First-principles data

[r2SCAN+rVV10] antiperovskite BPbSc3: polycrystalline shear modulus in the Voigt-Reuss-Hill approximation = 72.98 GPa, Hill-averaged Young's modulus = 170.3 GPa, elastic modulus C11 = 200.5 GPa, elastic modulus C12 = 27.49 GPa, elastic modulus C44 = 65.14 GPa, ν_VRH = 0.167
[DFT-PBEsol] ordered Hg0.5Cd0.5S0.5Te0.5 (R3m, No. 160), +1.5% biaxial strain parallel to (10-10): ΔE vs. the undeformed cell = 2.424 meV/atom, average in-plane stress (tensile positive) = 0.984 GPa
[PBEsol+D3(BJ)] diamond cubic Sn (remark: doubtful): density of electronic states g(E) within roughly 0.2 eV on either side of the Fermi level = 0.066 states/eV per atom
[rev-vdW-DF2] Mg3O4Pb (I4mm, No. 107): volume = 12.1 A^3/atom
[r2SCAN+rVV10] BaO3W (Pm-3m, No. 221): volume = 13.1 A^3/atom
[DFT (LDA)] Fe6GaSn (P-6m2, No. 187), non-spin-polarized (remark: doubtful: it includes the strain energy of another functional's geometry): total energy with respect to the ferromagnetically initialised solution = 238.5 meV per Fe atom
[r2SCAN+rVV10] ordered Hf0.75Zr0.25S1.5Se0.5 (Pm, No. 6), +4.5% equibiaxial strain in (001), other strain components zero: harmonic average of the effective mass of holes over crystal directions = 0.748 mₑ
[DFT-r2SCAN] CaHf2O5 (Cmcm, No. 63), -1.5% biaxial strain parallel to (001): volume = 14.1 A^3/atom
[DFT-r2SCAN] w-BN (P63mc), +1.5% uniaxial strain along [0001]: lowest q = 0 optical phonon frequency ν_opt (minus sign if imaginary) = 484.2 cm^-1, orientationally averaged electronic relative permittivity ε_r,∞ = 4.489 [observed: unstrained BN (F-43m): electronic permittivity 4.5]
[DFT-r2SCAN] CHf6N5 (C2/m, No. 12), uniaxial strain ∥ [100]: +1.6%, transverse dimensions constant: average nearest-neighbor distance ⟨d_NN⟩ = 2.254 Å, shortest Hf–neighbor distance in the first coordination shell = 2.247 Å, maximum distance from Hf to its first-shell neighbors = 2.350 Å
[PET-MAD-S 1.6 (machine-learned potential)] ordered Cd0.5Hg0.5S (Pmn2_1, No. 31), keeping the CdHgSe2 lattice: compression modulus = 29 GPa
[GFN1-xTB (tight binding)] CSi7 (Pmm2, No. 25), at a pressure of 2 GPa: volume = 18.5 A^3/atom
[PBE0] ordered Ge0.875Si0.125 (P3m1, No. 156), -0.5% biaxial strain parallel to (0001): theoretical lowest direct bandgap = 1.204 eV
[DFT-PBEsol] Y2GeO5 (C2/c), +2.4% biaxial strain in the (100) plane, other dimensions held: ΔE vs. the undeformed cell = 8.507 meV/atom, average in-plane stress (tensile positive) = 4.449 GPa
[revTPSS] Mn2Ta Laves phase (remark: doubtful): magnetic moment per atom = 0.40 μB per atom
[MACE-MPA-0 (machine-learned potential)] Ge2ZrSnO6 (R3m), +2% biaxial strain in the (10-10) plane: volume = 15.0 A^3/atom
[DFT-PBEsol] CoNi2Sn6 (Immm): volume = 19.5 A^3/atom
[SevenNet-0 (machine-learned potential)] Cu5In3O4 (Cm, No. 8) (remark: without LO-TO splitting): highest Γ-point phonon frequency = 659 cm^-1
[DFT-PBEsol] GeHf2O8Ti (P2/m, No. 10), keeping the Hf2SnGeO8 lattice (remark: without LO-TO splitting): highest Γ-point phonon frequency = 749 cm^-1
[RPBE] CuIn4 (I4/mmm, No. 139), uniaxial strain ε = -1.5% along [100]: density of electronic states g(E) within roughly 0.2 eV on either side of the Fermi level = 0.405 states/eV per atom
[GLLB-SC] ordered W0.5Mo0.5SeTe (P-6m2, No. 187), +1% biaxial strain parallel to (0001): CBM effective mass = 0.44 mₑ
[DFT-PBEsol] W (Im-3m, No. 229): volume = 15.7 A^3/atom [observed: volume 15.85 Å³/atom (298 K, diffraction)]
[SevenNet-l3i5 (machine-learned potential)] CoIrNiTa (Pmmm, No. 47): lowest q = 0 optical phonon frequency ν_opt (minus sign if imaginary) = 84.63 cm^-1
[DFT-HSE06] Si2C3 (I-4m2), -2.4% uniaxial strain along [001]: theoretical lowest direct bandgap = 2.352 eV
[DFT-r2SCAN] S2Zr (P-3m1, No. 164), -1.5% biaxial strain parallel to (0001) (remark: doubtful: it includes the strain energy of another functional's geometry): ΔE vs. the undeformed cell = 18.03 meV/atom
[PBE+D3(BJ)] Bi5SbTe6 (P3m1, No. 156): cell parameter a = 4.402 Å, c-axis length = 23.76 Å, mass density = 8.048 g/cc, average nearest-neighbor distance ⟨d_NN⟩ = 3.086 Å, shortest Bi–neighbor distance in the first coordination shell = 3.059 Å, maximum distance from Bi to its first-shell neighbors = 3.250 Å
[DFT-PBE] WVO4 (P2/m): density of electronic states g(E) within roughly 0.4 eV on either side of the Fermi level = 0.469 states/eV per atom, maximum local spin moment = 1.309 μ_B
[DFT-r2SCAN] BaTe2 (I4/mcm), -1% biaxial strain in the (001) plane: CBM effective mass = 0.39 mₑ
[RPBE] zinc blende HfN: compression modulus = 190 GPa [observed: HfN (Fm-3m): bulk modulus 260 GPa]
[MACE-MPA-0+D3(BJ) (machine-learned potential)] Pb2ZrTiO6 (R3m), -1% biaxial strain in the (0001) plane: volume = 13.5 A^3/atom
[DFT-r2SCAN] B1 OSr, at a pressure of 2 GPa: melting point = 3028 K [observed: OSr (cubic, Fm-3m) at ambient pressure: melting point 2532 °C]
[PET-OMAD-S (machine-learned potential)] ZrNbSi2 (Pmmm) (remark: without LO-TO splitting): highest Γ-point phonon frequency = 398 cm^-1